Calculated properties

PtCoO2 delafossite / LDA+U / DOS near EF (about ±0.4 eV): 0.179 states/eV per atom
Y4Ir2Pd (space group R-3m), Lu_Y defect (7-fold site), 1 in every 16 substituted / vdW-DF-C09 / DOS near EF (about ±0.4 eV): 0.525 states/eV per atom
Ta2Pd (1 1 0) (space group Fmmm), slab thickness = 13.8 Å / HSE12 / workfunction: 4.25 eV
NbAu2 (space group P6/mmm), Al_Nb defect, 1 in every 9 substituted / GGA-PBEsol / DOS near EF (about ±0.4 eV): 0.430 states/eV per atom
RhAl2 (space group P-62m), Pd_Rh defect (site 1 of 2), with 5.56% palladium / rMS-RPBEl / DOS near EF (about ±0.4 eV): 0.297 states/eV per atom
double perovskite NaMgLaTeO6 / GGA-PBEsol / optical absorption threshold at 10 per micron: 3.955 eV / reflectivity at 589 nm: 12.70 % / refractive index n (λ = 589 nm): 2.107 / k at 589 nm: 0.000 / refractive index n (λ = 193 nm): 2.461 / k at 193 nm: 0.479
Rh4NiZn, (100)-cut slab, ~13 Å thick, indexed on the ordered crystal's axes, outermost Ni replaced by Pt / HSE12s / calculated E_gap: 0.00 eV
perovskite Ti3AlC, Ge_Ti defect, 1 in every 24 substituted / HSE / DOS near EF (about ±0.4 eV): 0.463 states/eV per atom
ZrAg2 (1 0 0) (space group I4/mmm), slab thickness = 7.0 Å / r²SCAN / workfunction: 3.71 eV
Fe2NiAs (space group I-4) / GGA-PBEsol / calculated E_gap: 0.00 eV
Ta4RuRh3Ga2Al2 (space group Imm2) / SevenNet-l3i5 (machine-learned potential) / formation energy: -0.49 eV per atom
AuCu3In (0 0 1) (space group Imma), slab thickness = 12.7 Å / HSE (remark: doubtful: it includes the strain energy of another functional's geometry) / surface energy per unit area: 1.09 J m⁻²
Si3Ge2Sn (space group Cm), Mg_Sn defect (next to 4 Ge), 1 in every 6 substituted / GGA-PBEsol / calculated electronic gap between occupied and empty levels: 0.000 eV
scheelite-type CaMoO4 (space group I41/a), Ba substituting for Ca, 1 in 8 / DD-RSH-CAM / calculated max. energy gap near EF: 6.562 eV / calculated electronic gap between occupied and empty levels: 6.562 eV [experimental value: undoped CaMoO4 (I41/a): band gap = 4.76 eV (single crystal, optical absorption edge)]
MgTb (space group Pm-3m), Mn substituting for Mg, 25% Mn / HSE (remark: doubtful: the cells may be in different spin or electronic states, so their differences needn't come from the stated change) / DOS near EF (about ±0.4 eV): 0.699 states/eV per atom / spin polarization around the Fermi energy: 5.54 % / total spin magnetic moment of the cell: 31.52 Bohr magnetons / largest local magnetic moment (spin contribution): 6.291 Bohr magnetons
Cd4Se3Te (space group P3m1), neutral Cd-on-Te antisite (site 1 of 2), 48-atom cell / GGA-PBEsol (remark: doubtful: the moment doesn't fit the electron count, so bands are partly filled on this k-mesh) / total spin magnetic moment of the cell: 1.556 Bohr magnetons / largest local magnetic moment (spin contribution): 0.155 Bohr magnetons
HfZrTa2Si2 (space group I4mm) / PET-OMat-S (machine-learned potential) / atomic volume: 18.1 Å³/atom
Rb2HfClBr5 (space group I4mm), Te_Br defect (5-fold site), 1 in every 20 substituted / TM / total spin magnetic moment of the cell: 1 Bohr magnetons / largest local magnetic moment (spin contribution): 0.435 Bohr magnetons
MgHgZn2S4 (space group Cm) / HSE / atomic volume: 22.1 Å³/atom
V4InAlC2 (space group P-6m2), Si_In defect, 1 in every 4 substituted / HSEsol / DOS near EF (about ±0.4 eV): 0.400 states/eV per atom
LiCaGaF6 (space group P312), neutral O_i defect, 27-atom simulation cell / HSE / largest host-atom relaxation distance: 1.139 angstrom
PtHg4Cu3 (space group Pmmm) / HSE / DOS near EF (about ±0.4 eV): 0.248 states/eV per atom
Ba3ScTi2O9 (space group P-3m1) / r²SCAN / DOS near EF (about ±0.4 eV): 0.465 states/eV per atom / largest local magnetic moment (spin contribution): 0.102 Bohr magnetons
YAgOSe (11-20) (space group R-3m), slab thickness = 9.9 Å / LDA / valence band maximum below the vacuum level: 5.17 eV
BaLaCuS3 (space group Pnma), Pb_Cu defect, 1 in every 8 substituted / GGA-PBEsol / calculated max. energy gap near EF: 0.777 eV / calculated electronic gap between occupied and empty levels: 0.000 eV
FeBi2F8 (1 0 0) (space group C2/m), slab thickness = 9.3 Å / HISS / magnetic moment: 0.36 Bohr magnetons per atom
MnPt3Sb8 (space group R-3) / GGA-PBEsol (remark: not the ground state) / magnetic moment: 0.23 Bohr magnetons per atom
sodium metathioantimonite, (001)-cut slab, thickness ~11 Å, Ag replacing the outermost Na atoms / GGA-PBEsol / valence band maximum below the vacuum level: 5.14 eV
ordered AlAs0.5Sb0.5 (1 1 0) (space group Amm2), slab thickness = 7.7 Å / TASK / workfunction: 4.12 eV
NbPtCu (11-20) (space group P-6m2), slab thickness = 10.8 Å / BEEF-vdW (remark: doubtful: it includes the strain energy of another functional's geometry) / surface energy per unit area: 2.16 J m⁻²
YDS (space group P21/m) / LDA / calculated max. energy gap near EF: 5.273 eV / calculated electronic gap between occupied and empty levels: 5.273 eV
ZrAuAl2 (space group Cmcm), (010) surface, 15.3 Å film / r²SCAN+SOC / DOS near EF (about ±0.2 eV): 0.580 states/eV per atom